Computed values

1. ordered BaSe$_{0.5}$S$_{0.5}$ (space group P4/mmm), +1.2% isotropic strain within the (001) plane: DFT-PBEsol lowest ω$_{opt}$(Γ) (< 0 if imaginary) 56.09 cm-1
2. CoAuBi4 (space group C2/m): rev-vdW-DF2 mean density of states in a window of roughly ±0.2 eV centred on E$_F$ 0.607 states/eV per atom
3. AuInSe$_2$ (space group P3m1): DFT-PBE average volume per atom 29.6 Å3/atom
4. ringwoodite (magnesium orthosilicate), -3% isotropic strain within the (001) plane: DFT-PBEsol average volume per atom 9.1 Å3/atom [measured: unstrained Mg2SiO4 (Fd-3m): volume = 9.36 Å³/atom (diffraction)]
5. WN$_2$ (tungsten dinitride) (space group P$\bar{6}$m2), +2% strain applied along the [1$\bar{1}$00] axis: DFT-r2SCAN strain energy 6.163 meV/atom, uniaxial normal stress (compression negative) 10.27 GPa
6. CdZn4Se5 (space group I-4m2), +0.8% uniaxial strain along [110]: Stillinger-Weber (force field) strain energy 0.298 meV/atom, uniaxial normal stress (compression negative) 0.505 GPa
7. lithiophilite (lithium manganese phosphate): DFT-PBEsol (remark: not the ground state) maximum local spin moment 4.502 Bohr magnetons [measured: ordered moment = 5.2 μB (olivine, for Mn, neutron diffraction)]
8. B1 zinc oxide, +0.8% isotropic strain within the (001) plane: HSE06@PBE calculated E$_g$^dir 3.712 eV [measured: unstrained ZnO (P63mc): band gap = 3.4 eV]
9. GeTiO4 (space group F-43m), -4.5% biaxial strain in the (001) plane: DFT-PBE strain energy 21.10 meV/atom, mean in-plane normal stress in the tension-positive convention -3.157 GPa
10. Ga$_2$Al$_2$PAs$_3$ (space group Amm2): DFT-PBEsol lowest ω$_{opt}$(Γ) (< 0 if imaginary) 58.43 cm-1
11. CoNiCu (space group P3m1), -1.5% isotropic strain within the (10$\bar{1}$0) plane: DFT (LDA) average volume per atom 10.1 Å3/atom
12. alpha-tin (space group Fd$\bar{3}$m): DFT (LDA) (remark: without LO-TO splitting) highest optical phonon frequency at Γ 192 cm-1 [measured: Sn (diamond cubic (alpha-Sn), Fd-3m): highest zone-centre phonon = 198 cm⁻¹ (film, 300 K, Raman spectroscopy)]
13. GdReB$_4$ (space group Pbam): PBE+U lattice parameter a 6.008 Å, b-axis length 11.62 Å, c lattice constant 3.639 Å
14. BeCl$_2$ (beryllium chloride) (space group P3$_1$21): DFT-PBEsol enthalpy of formation -1.44 eV per atom [measured: BeCl2 (α): formation enthalpy = -117.1 kcal/mol (298 K)]
15. A15 V$_3$Al, spin-unpolarized: DFT-PBE mean density of states in a window of roughly ±0.2 eV centred on E$_F$ 1.965 states/eV per atom, energy difference E − E$_{FM}$ (reference initialized as FM) 1.91 meV per V atom
16. CdHgS2 (space group P3m1): DFT-PBE lowest ω$_{opt}$(Γ) (< 0 if imaginary) 32.14 cm-1
17. VCrH (space group Cm), +4.5% biaxial strain in the (001) plane: PET-MAD-S 1.6 (machine-learned potential) strain energy 26.73 meV/atom, mean in-plane normal stress in the tension-positive convention 10.67 GPa
18. Co$_2$PtPd$_2$Ni$_3$ (space group Pmm2), +4.5% [001]/[100] shear strain: DFT-PBEsol magnetic moment 0.87 μB per atom
19. LaAuAl$_3$ (space group I4mm), constrained to the LaCuAl$_3$ lattice: DFT-PBE c-axis resistivity–mean free path product 22.88 10⁻¹⁶ Ω m²
20. Zn2HfSnO6 (space group R3): SevenNet-l3i5+D3(BJ) (machine-learned potential) lowest ω$_{opt}$(Γ) (< 0 if imaginary) 79.66 cm-1
21. Co$_2$NiFe (space group I4/mmm): PET-OMat-S (machine-learned potential) bulk modulus K 171 GPa
22. SnGeSSe (space group Pm), +1% isotropic strain within the (001) plane: HSE06@PBE calculated E$_g$^dir 1.433 eV
23. GaAl$_2$B$_3$N$_6$ (space group Cm), under uniaxial strain of +1.5% in the [010] direction, other dimensions fixed: PBE+D3(BJ) calculated band gap 1.64 eV
24. ZrMn$_6$Sn$_6$ (space group P6/mmm): DFT (LDA) maximum local spin moment 2.492 Bohr magnetons [measured: ordered moment = 2.11 μB (powder, for Mn, 2 K, neutron diffraction)]
25. ordered Ta$_{0.5}$Nb$_{0.5}$Co$_3$ (space group P$\bar{6}$m2), -2.4% strain applied along the [0001] axis: PET-OMat-S (machine-learned potential) average volume per atom 11.9 Å3/atom
26. WMoO6 (space group P21/m), -1.5% biaxial strain in the (001) plane: rev-vdW-DF2 average volume per atom 12.7 Å3/atom
27. Ag (silver): PBE+D3 (remark: doubtful) mean density of states in a window of roughly ±0.2 eV centred on E$_F$ 0.264 states/eV per atom
28. Ba$_3$Mo$_2$O$_7$ (space group I4/mmm): PET-OMat-S (machine-learned potential) (remark: without LO-TO splitting) highest optical phonon frequency at Γ 552 cm-1
29. ordered ZrSe$_{1.5}$S$_{0.5}$, isolated sheet, ε$_{biax}$ = -1.5% in plane: MACE-MPA-0 (machine-learned potential) strain energy 4.483 meV/atom, mean in-plane stress (σ$_{xx}$ + σ$_{yy}$)/2 (negative in compression) -1.188 N/m
30. Bi$_2$Te$_3$ (bismuth telluride) (space group Pnma): SCAN CBM effective mass 0.19 m0 [measured: Bi2Te3 (tetradymite, R-3m): electron mass = 0.58 m_e (density-of-states)]
31. NbBi$_2$O$_6$ (space group Pbca): DFT-r2SCAN mean density of states in a window of roughly ±0.4 eV centred on E$_F$ 0.423 states/eV per atom
32. Li8RhO6 (space group P63cm): DFT-PBE enthalpy of formation -1.60 eV per atom